DFT results

MnFe2Co3 (P2/m) was studied in PBEsol, where its density of states within about 0.2 eV of the Fermi level equals 1.448 states/eV per atom, its spin polarisation near the Fermi level equals 32.26 %, its largest spin moment on one atom equals 1.705 μB, its Poisson's ratio (Hill average) equals 0.244, its longitudinal speed of sound in a polycrystal equals 7.034 km/s and its transverse speed of sound in a polycrystal equals 4.091 km/s.

Within HSEsol+SOC, Ga3AlN4 (R3m) (ε_[11-20] = +1.6%, uniaxial) (remark: without LO-TO splitting) is found to have a top optical phonon of 802 cm⁻¹.

Within r2SCAN, NaSnAs (P3m1) is found to have a hole mass (harmonic mean over directions) of 0.408 m_e.

Within r2SCAN, Y2Ru3Ni (R-3m) (in the Sc2Ru3Ni lattice) is found to have a resistivity from phonons at 300 K (in the basal plane) of 20.18 μΩ cm, a resistivity from phonons at 300 K (along c) of 93.02 μΩ cm, an electron-phonon coupling constant λ of 0.400 and an electrons' mean free path at 300 K of 8.008 nm.

Within PET-OMAD-S (machine-learned potential), Al2ZrN2 (R-3m) (remark: doubtful: it includes the strain energy of another functional's geometry) is found to have an energy of formation of -1.1 eV per atom.

In the lab, TaSe2 (P63/mmc) shows a volume of 21.67 Å³/atom (diffraction). Within rVV10, 1T-TaSe2 is found to have a volume of 23 Å³ per atom.

Na2Au2SnPbO4 (C2) was studied in PBEsol (remark: doubtful), where its static permittivity equals 19.

AgCu2SiS4 (I-42m) was studied in PBEsol, where its bulk modulus equals 87 GPa.

Cd4TaNbN6 (C2) was studied in r²SCAN+rVV10, where its calculated band gap equals 1.2 eV.

Within PBEsol, MgCu2GeSeTe3 (Cm) is found to have a shear modulus (Hill average) of 20.30 GPa, a Young's modulus (Hill average) of 54.14 GPa, a Poisson's ratio (Hill average) of 0.333, a longitudinal speed of sound in a polycrystal of 3.877 km/s, a transverse speed of sound in a polycrystal of 1.939 km/s and an elastic Debye temperature of 217.6 K.

Within HSE06, AlNbO4 (Cmmm) (ε_[100] = +3%, uniaxial) is found to have a calculated smallest direct gap of 2.928 eV, an energy relative to the unstrained cell of 16.06 meV/atom and a uniaxial stress, positive in tension of 16.96 GPa.

In2Al3Sb4As (R3m) was studied in PET-OMAD-S (machine-learned potential), where its energy of formation equals -0.1 eV per atom.

Within HSE06, CsMgAgS2 (Cmme) (under biaxial strain of +3% in the (010) plane) is found to have a calculated smallest direct gap of 3.386 eV, an energy relative to the unstrained cell of 6.897 meV/atom and a mean in-plane stress, positive in tension of 1.239 GPa.

MgNb2Ni3 (P4/mmm) (+1.6% biaxial strain in the (001) plane, other dimensions held) was studied in PET-OMAD-S (machine-learned potential), where its lowest optical phonon at the zone centre (negative if imaginary) equals 82.59 cm⁻¹.

CrFe2Pd2 (I4/mmm) (at 3 GPa) was studied in PBEsol (remark: doubtful), where its density of states within about 0.2 eV of the Fermi level equals 1.124 states/eV per atom, its spin polarisation near the Fermi level equals -9.90 % and its largest spin moment on one atom equals 2.086 μB.

SrMgZnN2 (I4mm) was studied in vdW-DF-cx (remark: without LO-TO splitting), where its top optical phonon equals 715 cm⁻¹.